Calculated properties

* Ca2Cd6SiGe [P4mm], -1.6% uniaxial strain along [001]: DFT (PBE) (remark: doubtful) density of states within about 0.2 eV of the Fermi level 0.333 states/eV per atom
* Al [Fm-3m], at 16 GPa: DFT-LDA density of states within about 0.2 eV of the Fermi level 0.347 states/eV per atom, mean Fermi velocity 14.69 10⁵ m/s, Drude plasma energy (mean over directions) 12.47 eV, resistivity times mean free path, ρλ (mean over directions) 5.070 10⁻¹⁶ Ω m²; vs experiment: Al (Fm-3m) at ambient pressure: plasma energy 12.5 eV (by fitting optical data), product of resistivity and mean free path 7.6 10⁻¹⁶ Ω m² (single crystal, by Fuchs' model, residual resistivity against thickness)
* orthorhombic AlRe2Y2Sb [No. 38]: SevenNet-l3i5 (machine-learned potential) formation energy -0.32 eV/atom
* wurtzite CdS [P63mc]: PBE+D3(BJ) computed smallest direct gap 1.187 eV; vs experiment: band gap 2.58 eV (at 1.3 K)